Calculated properties

HSbTe₂ in C2/m; DFT (LDA); V/N 25.6 Å^3/atom
Mg₃Zn₃S₅Se in P1, uniaxial [100] strain of -1.2%; DFT-HSE06; V/N 21.7 Å^3/atom
NiAg₂Al₃ in P3m1; DFT-PBEsol; V/N 15.1 Å^3/atom
C15 PuAl₂; rMS-RPBEl (remark: not the ground state); V/N 19.5 Å^3/atom
Sr2MgH6 in P-3m1; DFT-PBEsol; V/N 11.7 Å^3/atom
Lu₂Cu₂SrPbS₆ in Amm2, uniaxial [100] strain of +1.5%; MACE-MPA-0 (machine-learned potential); V/N 21.3 Å^3/atom
TaTiW₂ in P4₂/mmc; DFT-PBEsol; V/N 16.1 Å^3/atom
Sr2MnWO6 in P21/c; LC-ωPBE (remark: not the ground state); V/N 12.9 Å^3/atom [observed: volume 12.92 Å³/atom (diffraction)]